crystal & symmetry & functional & calculated VBM–CBM gap [eV] & expt. \\
\hline
monoclinic NaHfI5 & C2, no. 5 & r2SCAN meta-GGA & 2.41 & - \\
monoclinic NH4SF3 & C2/m, no. 12 & r2SCAN+D4 & 3.06 & - \\
monoclinic Li3B2O4F & P2_1, no. 4 & HSE06 hybrid DFT & 7.28 & - \\
tetragonal BaCuSF & P4/nmm, no. 129 & HSE06 hybrid DFT & 2.82 & optical gap 3.2 eV (at about 300 K) \\
NaSrAs & F-43m & HSE06 hybrid DFT & 1.98 & - \\
beta-Zn2V2O7 & - & HSE06 hybrid DFT & 3.52 & - \\
cubic RaIBr & F-43m, no. 216 & r2SCAN+rVV10 & 4.51 & - \\
Y2WMoN6 & Pc & HSE06 hybrid DFT & 2.15 & - \\
hexagonal BaSrO2 & P6_3/mmc, no. 194 & DD-r2SCANH with spin-orbit coupling & 5.36 & - \\
trigonal HfTi2O6 & P-3, no. 147 & r2SCANh & 4.06 & - \\
calcite CaCO3 & - & HSE06 hybrid DFT & 7.16 & - \\
monoclinic Na3Cr(PO4)2 & C2/m, no. 12 & r2SCAN meta-GGA & 3.09 & - \\
HfTi2Al & Cmcm & r2SCAN meta-GGA & 0.00 & - \\
FeF2·2H2O & Immm & r2SCAN+rVV10 & 1.31 & - \\
tetragonal TlAlF4 & P4/mmm, no. 123 & HSE06 hybrid DFT & 5.46 & - \\
AlTaO4 & F-43m & HSE06 hybrid DFT & 6.45 & - \\